Task: estimate the DFT (LDA) result for the (001) face of monoclinic AgBS2 (C2/c, #15) (4.6 Å slab).
Answer: calculated direct gap E_g,dir 2.238 eV

Task: estimate the HSEsol result for CsAgCl2 (P4/nmm).
Answer: calculated direct gap E_g,dir 3.834 eV

Task: estimate the PBEsol+D3(BJ) result for the (010) face of monoclinic ordered In0.5Al0.5P0.5Sb0.5 (Cc, #9) (12.7 Å slab).
Answer: calculated direct gap E_g,dir 1.256 eV

Q: What does DFT-HSE06 give for the (11-20) face of rhombohedral BiTlLiCs (R3m, #160) (4.9 Å slab)?
A: The calculated direct gap E_g,dir is 1.426 eV.

In the lab, bulk In0.5Ga0.5P (alloy, F-43m) shows a band gap of 1.9 eV (298 K, direct, random alloy (disordered Ga/In)).
Task: estimate the DFT-HSE06 result for the (010) face of orthorhombic ordered In0.5Ga0.5P (Pmc21, #26) (13.9 Å slab).
Answer: calculated direct gap E_g,dir 1.942 eV

Q: What does r²SCAN+D3(BJ)-ATM give for HfP2O6F2 (P-3m1)?
A: The calculated direct gap E_g,dir is 5.492 eV.

Task: estimate the HSE12s result for the (11-20) face of trigonal ZrHf2SiC4 (P3m1, #156) (7.0 Å slab).
Answer: calculated direct gap E_g,dir 1.563 eV

Q: What does HSEsol give for the (001) surface of Sc6AlN7 (C2/m) (13.8 Å film)?
A: The calculated direct gap E_g,dir is 1.606 eV.

Task: estimate the DFT-HSE06 result for InSb3Se6 (P21/m).
Answer: calculated direct gap E_g,dir 0.965 eV

Q: What does sX-LDA give for orthorhombic ordered Mg0.5Cd0.5S0.5Se0.5 (Pmn21, #31)?
A: The calculated direct gap E_g,dir is 2.019 eV.

Task: estimate the TM result for trigonal Nb3TeI7 (P3m1, #156).
Answer: calculated direct gap E_g,dir 0.495 eV

Q: What does DFT-HSE06 give for tetragonal AuFr5Br4 (I4/mmm, #139)?
A: The calculated direct gap E_g,dir is 3.010 eV.

Task: estimate the DFT-r2SCAN result for cubic ZnLi2Si (F-43m, #216).
Answer: calculated direct gap E_g,dir 1.436 eV

Task: estimate the DFT-PBEsol result for the (11-20) surface of InScO3 (P63/mmc) (6.9 Å film).
Answer: calculated direct gap E_g,dir 2.037 eV

Q: What does DFT (LDA) give for the (010) face of monoclinic Ga4N2PAs (Cm, #8) (3.5 Å slab)?
A: The calculated direct gap E_g,dir is 2.144 eV.

Q: What does DFT-HSE06 give for the (010) face of orthorhombic ordered Cd0.2Zn0.8Se0.8Te0.2 (Imm2, #44) (4.1 Å slab)?
A: The calculated direct gap E_g,dir is 2.382 eV.

Q: What does DFT-HSE06 give for the (001) face of monoclinic HfLi2Na2O4 (C2/m, #12) (18.4 Å slab)?
A: The calculated direct gap E_g,dir is 4.210 eV.

Q: What does HISS give for an ultrathin sheet of ilmenite-type TiSnO3 (R-3, #148) (1 ML)?
A: The calculated direct gap E_g,dir is 4.113 eV.

Task: estimate the N12-SX result for a thin film exposing the (100) face of PtSiS (thickness ≈ 9 Å, Se substituted for the outermost S).
Answer: calculated direct gap E_g,dir 0.662 eV

Task: estimate the HISS+SOC result for the (010) face of monoclinic CdCu2GeS3Te (Cm, #8) (4.0 Å slab).
Answer: calculated direct gap E_g,dir 2.707 eV

Task: estimate the DFT-HSE06 result for the (11-20) face of trigonal BiCdCsBr6 (P312, #149) (14.5 Å slab).
Answer: calculated direct gap E_g,dir 4.235 eV

Task: estimate the HSEsol result for an ultrathin sheet of monoclinic SnH2F2 (P21, #4) (2L).
Answer: calculated direct gap E_g,dir 5.275 eV

Experiment gives bulk SrCuSF (P4/nmm) a band gap of 3.1 eV.
Q: What does HISS give for the (100) surface of SrCuSF (P4/nmm) (5.8 Å film)?
A: The calculated direct gap E_g,dir is 2.593 eV.

Task: estimate the HISS result for the (100) face of tetragonal MgBaO2 (P4/nmm, #129) (5.9 Å slab).
Answer: calculated direct gap E_g,dir 4.170 eV